Computed values

According to DFT (PBE), Sr2IrNiO6 [I4/m, No. 87] (under 8 GPa) has a total magnetic moment per atom of 0.49 μB per atom.

According to DFT (PBE), TiSiN2O [Cc, No. 9] (cell parameters taken from GeSiN2O) has a mean NN distance of 1.704 Å and an average Ti-site bond length (4 nearest neighbors) of 1.878 Å.

At the PET-MAD-S 1.6 (machine-learned potential) level, InGaO3 [Cm, No. 8] (under biaxial strain of -1.6% in the (010) plane) shows a mean atomic volume of 11.9 Å3/atom. Measurements on unstrained InGaO3 (P63/mmc) find a volume of 11.42 Å³/atom (diffraction).

According to DFT-LDA, body-centered cubic Ni has a mean atomic volume of 10.2 Å3/atom. Experiment gives Ni (Fm-3m) a volume of 10.94 Å³/atom (diffraction).